First-principles data

formula  space group  case  measured  functional  remark  result
rhombohedral Mg1 Se2 Zn1  R3m  -  -  HSE06  -  calculated lowest direct band-gap energy E_dir 2.744 eV
monoclinic Cd1 Cl3  C2  -  -  HSE06  -  calculated band-gap energy 4.32 eV
Sr2LaFeO6  Fm-3m  -  -  r2SCAN  not the ground state  electron band mass 1.13 m0
orthorhombic B3 In2 P5  Imm2  -  -  r2SCAN  -  crystal density 4.282 g/cm³; average nearest-neighbor distance 2.086 Å; a 3.481 Å; cell length b 18.66 Å; length of lattice vector c 4.977 Å; mean bond length between the In site and its 4 nearest neighbours 2.495 Å
trigonal Ba2 Br1 Cl1 H2 O2  P3m1  -  -  PBEsol  -  incompressibility 32 GPa
tetragonal Au1 N1 Ni2 Zn1  P4/mmm  -  -  r2SCAN  without LO-TO splitting  highest optical phonon frequency at Γ 553 cm^-1
hexagonal Pt2 Te1  P6_3/mmc  -  -  r2SCAN+rVV10  -  electronic density of states near the Fermi level (within about 0.2 eV) 0.447 states/eV per atom
tetragonal zircon BiVO4  I41/amd  -  volume = 14.63 Å³/atom (diffraction)  LDA  -  cell volume per atom 13.9 Å³/atom
monoclinic C1 N2 O3 Y6  C2/m  -  -  r2SCAN  -  mean nearest-neighbour (NN) distance of nitrogen for a coordination number of 6 2.413 Å; mean nearest-neighbour (NN) distance of carbon for a coordination number of 6 2.416 Å
tetragonal K1 Li2 Rb1 Se2  P4mm  biaxially strained by +3% in the (110) plane, cell otherwise fixed  -  PBEsol+D3(BJ)  -  E_strain 8.943 meV per atom; average in-plane stress (σxx + σyy)/2 (tensile > 0) 1.875 GPa
Li3SH  Pm-3m  -  -  PBEsol  -  softest optical mode frequency at q = 0 (negative if unstable) 195.3 cm^-1; mean clamped-ion dielectric constant 4.907; mean long-wavelength refractive index 2.215; extraordinary minus ordinary refractive index 0.000
orthorhombic Pd1 Pt3 Si2  C222  -  -  PET-MAD-S 1.6 (machine-learned potential)  doubtful  softest optical mode frequency at q = 0 (negative if unstable) 85.30 cm^-1